According to HSE06 hybrid DFT, RuAuSn4 in P4/mmm, #123 has a ΔEf of -0.15 eV atom⁻¹.
At the PET-OMat-S (machine-learned potential) level, VFe3Se4 in P-43m, #215 shows a ΔEf of -0.30 eV atom⁻¹.
At the r2SCAN meta-GGA level, Sn3PbSi2 in Imm2, #44 (+1.2% isotropic strain within the (100) plane) shows a lattice parameter a of 4.365 Å, a unit-cell parameter b of 4.484 Å, a c lattice constant of 19.12 Å, a density ρ of 5.499 g/cm^3, an avg. NN distance rNN of 2.687 Å and a minimum first-shell distance around Pb of 2.714 Å.
In the lab, GaTe (P63/mmc) shows a smallest direct gap of 1.45 eV (film, optical transmission). According to r2SCAN+D3(BJ), GaTe (gallium telluride) in R-3m, #166 (-1.5% axial strain in the [11-20] direction) has a calculated direct band gap of 1.076 eV.